crystal; space group; system; theory; remark; result; experimental value
VRuO₃; R3c; -; DFT-PBEsol; -; magnetic moment per atom 0.20 μ_B/atom; -
Fe2CoNi; P4/mmm; -; DFT-PBEsol; -; E_f 0.04 eV per atom; -
MnFePt₃Ni₃; P4mm; -; DFT-PBE; -; "density ρ 13.63 g/cm3; mean nearest-neighbor separation 2.583 Å; a-axis length 3.800 Å; unit-cell parameter c 7.359 Å; average distance from the Pt site to its 12 nearest neighbors 2.707 Å"; -
Pd2SnGe; Pmn21; -2% uniaxial strain along [100]; DFT (LDA); -; "electronic density of states near the Fermi level (within about 0.2 eV) 0.232 states/eV per atom; strain energy per atom 1.224 meV atom⁻¹; σ_uniaxial (tensile > 0) -1.077 GPa"; -
ordered Si₀.₅Ge₀.₅; P6₃/mmc; -; vdW-DF-C09; without LO-TO splitting; highest-frequency Γ mode without LO–TO splitting 244 cm⁻¹; Si0.5Ge0.5 (diamond-type random alloy, Fd-3m): highest zone-centre phonon = 490 cm⁻¹ (film, 300 K, Raman scattering)
4H-ZnS; P6₃mc; initial structure: P63mc, variant 2; PBE+D3(BJ); -; cell volume per atom 19.6 A^3/atom; volume = 19.81 Å³/atom (4-layer polytype, diffraction)
ordered CdS₀.₅Se₀.₂₅Te₀.₂₅; Cm; ε_biax = -1% in the (001) plane; DFT (r2SCAN); -; cell volume per atom 28.3 A^3/atom; -
AlSn; P-6m2; -3% [0001] uniaxial strain; DFT (LDA); -; "electronic density of states near the Fermi level (within about 0.2 eV) 0.360 states/eV per atom; σ_uniaxial (tensile > 0) -3.365 GPa"; -
BaZrIr₆Si₄; P6/mmm; -; DFT-PBE; -; electronic density of states near the Fermi level (within about 0.4 eV) 0.401 states/eV per atom; -
Hf₅Al₂C₃; R-3m; -; SCAN; doubtful; electronic density of states near the Fermi level (within about 0.2 eV) 0.233 states/eV per atom; -
anatase HfO2; I41/amd; -; GW (G0W0@PBE); -; calculated electronic band gap 6.28 eV; HfO2 (phase not stated): band gap = 5.5 eV (bulk)
Pb₂AlNbO₆; Pmm2; -; DFT (r2SCAN); -; "density ρ 8.502 g/cm3; mean nearest-neighbor separation 2.030 Å; a-axis length 3.931 Å; unit-cell parameter b 7.815 Å; unit-cell parameter c 4.007 Å; average distance from the Al site to its 5 nearest neighbors 1.943 Å"; -